Computed values

At the GGA-PBEsol level, WC-type MoN in P-6m2 shows a volume of 9.9 Å³ per atom. In experiments on MoN (P63mc), the volume is 10.01 Å³/atom (diffraction). At the GGA-PBE level, double perovskite Cs2AgInBr6 in Fm-3m (at 3 GPa) (remark: without LO-TO splitting) shows a highest zone-center phonon frequency of 186 cm⁻¹. According to PBE+D3, In3P2As in No. 156 has a volume of 27.1 Å³ per atom. At the DFT-LDA level, TiWO5 in No. 38 (uniaxial [010] strain of +1.6%) shows a lattice constant a of 3.739 Å, a lattice constant b of 3.841 Å, a lattice constant c of 12.46 Å, a density of 5.788 g/cm³, a mean distance to the nearest neighbour of 1.879 Å and a shortest distance from W to its first shell of neighbours of 1.815 Å.